Calculated properties

compound & space group & system & expt. & method & remark & result \\
\hline
ordered In$_{0.5}$Al$_{0.5}$Sb & #115 & - & - & GW (G0W0 from PBE) & - & computed smallest direct gap 1.090 eV \\
delafossite CuAlO2 & R-3m & at 2 GPa & CuAlO2 (R-3m): bulk modulus = 200 GPa (high-pressure X-ray diffraction) & PET-OMAD-S (machine-learned potential) & - & bulk modulus 189 GPa \\
cubic CdTe & - & (001)-plane biaxial strain: -1% & - & PET-MAD-S 1.6 (machine-learned potential) & - & lowest optical phonon at the zone centre (negative if imaginary) 134.3 cm⁻¹ \\
AuCu3-type YIn$_3$ & #221 & (001)-plane biaxial strain: -4.5% & - & DFT-PBEsol & doubtful & electron-phonon coupling constant λ 0.416 \\
L12 LaPd3 & Pm-3m & - & - & DFT-r2SCAN & - & mean Fermi velocity 7.819 10⁵ m/s; Drude plasma energy (mean over directions) 4.606 eV; resistivity times mean free path, ρλ (mean over directions) 19.01 10⁻¹⁶ Ω m² \\
ordered Sc$_{0.5}$In$_{0.25}$Al$_{0.25}$N & #65 & - & - & DFT-PBEsol & - & lowest optical phonon at the zone centre (negative if imaginary) 136.9 cm⁻¹; mean lattice thermal conductivity at 300 K 9.329 W/(m K); mean lattice thermal conductivity at 300 K with a single isotope of each element 9.332 W/(m K) \\
Li$_2$CuAs & #194 & - & - & DFT-PBEsol & - & volume 14.6 Å³/atom \\
Li$_3$As & #194 & - & - & B3LYP & - & computed band gap 1.88 eV \\
BeH2 & P3121 & - & - & DFT (LDA) & - & hole mass (harmonic mean over directions) 5.239 m_e \\
wurtzite ZnO & - & - & band gap = 3.4 eV (wurtzite, 300 K) & HSE06@PBE & - & computed band gap 2.57 eV \\
fluorite-type PtIn$_2$ & - & - & volume = 21.37 Å³/atom (diffraction) & PET-OMat-S (machine-learned potential) & - & volume 22.5 Å³/atom \\
Hf$_2$Ni & #140 & - & - & MACE-MPA-0 (machine-learned potential) & - & formation energy -0.34 eV/atom \\